Al2CS (P3m1), using the Ga2CS cell parameters by GGA-PBEsol (remark: doubtful) → elastic constant C11 208.0 GPa, elastic constant C12 57.23 GPa, elastic constant C33 121.0 GPa, Poisson's ratio (Hill) 0.210, longitudinal sound velocity vl (polycrystalline) 7.714 km s⁻¹
NiAs-type chromium antimonide, ↑↓↑↓ spin stacking of (0001) planes by GGA-PBEsol (remark: doubtful) → near-Fermi-level density of states (DOS, window half-width ≈ 0.2 eV) 0.315 states/eV per atom, avg. Fermi velocity vF 2.973 10⁵ m/s
C15 Ni2Lu, uniaxial [001] strain of -0.8% by PET-OMAD-S (machine-learned potential) → elastic strain energy 0.343 meV atom⁻¹, uniaxial stress (tension positive) -0.968 GPa
Pt (Fm-3m) by r²SCAN → elastic constant C44 60.62 GPa, Poisson's ratio (Hill) 0.409, longitudinal sound velocity vl (polycrystalline) 4.042 km s⁻¹, polycrystalline transverse sound velocity 1.589 km s⁻¹, Debye temperature derived from elastic moduli 215.8 K; vs experimental value: C44 76.5 GPa (fcc), Poisson's ratio 0.38 (293 K), longitudinal speed of sound 3.96 km/s (298 K), transverse speed of sound 1681 m/s (polycrystal, 293 K), Debye temperature 230 K (fcc)
titanium ruthenium oxide TiRuO4 (P21/c), [001], [010] shear strain component = +2.25% by GGA-PBEsol → ⟨dNN⟩ 1.961 Å, shortest center-to-vertex distance in the Ti coordination polyhedron 1.958 Å, maximum first-shell Ti–neighbour separation r_max 2.043 Å
Cu2GaAlO4 (P-3m1), +1% uniaxial strain along [11-20] by GGA-PBE (remark: doubtful) → mh* (harmonic average over directions) 2.364 m₀
nickel vanadium arsenide NiVAs2 (Pmn21) by MACE-MPA-0 (machine-learned potential) → GH 59.58 GPa, VRH Young's modulus 151.4 GPa, Poisson's ratio (Hill) 0.271, longitudinal sound velocity vl (polycrystalline) 5.126 km s⁻¹, polycrystalline transverse sound velocity 2.874 km s⁻¹, Debye temperature derived from elastic moduli 386.7 K
CdZnS2 (P3m1), +4.5% biaxial strain in the (0001) plane, other dimensions held by GGA-PBE → ⟨dNN⟩ 2.480 Å, shortest center-to-vertex distance in the S coordination polyhedron 2.385 Å, maximum first-shell S–neighbour separation r_max 2.608 Å